DFT-r2SCAN gives TiNb5Ga2C2 (Amm2) a volume of 14.7 Å³/atom.
PET-OMAD-S (machine-learned potential) gives Zr6W (R-3) a volume of 21.0 Å³/atom.
MACE-MPA-0 (machine-learned potential) gives Ir3CuAl3 (R3m) (under biaxial strain of -3.6% in the (10-10) plane) a volume of 13.8 Å³/atom.
DFT-PBEsol predicts that BeAg2GeTe4 (Ama2) has a volume of 28.1 Å³/atom.
MACE-MPA-0 (machine-learned potential) predicts that Ta6V6PdPt3 (R3) has a volume of 15.8 Å³/atom.
MACE-MPA-0 (machine-learned potential) gives SnGe3Te4 (Pmmm) a volume of 28.5 Å³/atom.
DFT-HSE06 gives Nb3Mo13 (Amm2) a volume of 15.8 Å³/atom.
DFT-PBEsol predicts that HoIn2O4Cl (P4/mmm) has a volume of 15.4 Å³/atom.
PET-MAD-S 1.6 (machine-learned potential) predicts that K2InGaTe4 (I-4) (I-4-ordered, unlike-pair fraction 33%) has a volume of 39.0 Å³/atom.
HSE06+D3(BJ) predicts that 1T-ZrSe2 (P-3m1) (at 0.5 GPa) has a volume of 23.5 Å³/atom.
DFT (LDA) predicts that PbTiSe3 (Pm-3m) has a volume of 23.4 Å³/atom.
DFT-PBEsol predicts that Ta4Ir5Sb5 (I-4) has a volume of 20.7 Å³/atom.
DFT-r2SCAN gives ScNi (Pm-3m) a volume of 15.6 Å³/atom. Experiment gives it a volume of 15.94 Å³/atom (diffraction).
DFT-r2SCAN predicts that PdS5 (C2/m) (remark: doubtful: it relaxed to a cell whose proportions differ from the given one's by over 8%) has a volume of 20.9 Å³/atom.
HSE06+D3(BJ) gives C18H8N4O2 (C2/m) a volume of 9.8 Å³/atom. When it is measured, the volume is 10.04 Å³/atom (296 K, diffraction).
DFT-r2SCAN predicts that ZrTa2Fe3 (P4/mmm) has a volume of 15.0 Å³/atom.
DFT-PBEsol gives 1:2 ordered perovskite barium magnesium tantalate (at a pressure of 9 GPa) a volume of 12.8 Å³/atom. As measured, Ba3MgTa2O9 (P-3m1) at ambient pressure has a volume of 13.65 Å³/atom (diffraction).
DFT-PBEsol predicts that LiAg2TaSe4 (C2) has a volume of 25.3 Å³/atom.
DFT-PBEsol predicts that MgCd2O3 (P3m1) has a volume of 14.7 Å³/atom.
DFT-PBEsol predicts that BaLi2SiS3Se (P1) (remark: doubtful: it relaxed to a cell whose proportions differ from the given one's by over 8%) has a volume of 22.2 Å³/atom.
DFT-r2SCAN gives TiSe (Pnma) (-0.8% uniaxial strain along [001]) a volume of 17.5 Å³/atom. Measurements on unstrained TiSe (Pnma) find a volume of 17.56 Å³/atom (diffraction).
MACE-MPA-0 (machine-learned potential) gives WMoSi3C5 (R3m) (-3% biaxial strain in the (0001) plane) a volume of 10.9 Å³/atom.
PET-MAD-S 1.6 (machine-learned potential) predicts that MoCoGe (Pnma) (at 4 GPa) has a volume of 12.9 Å³/atom.
MS-PBEl gives MnIr2Sn (Fm-3m) a volume of 15.4 Å³/atom.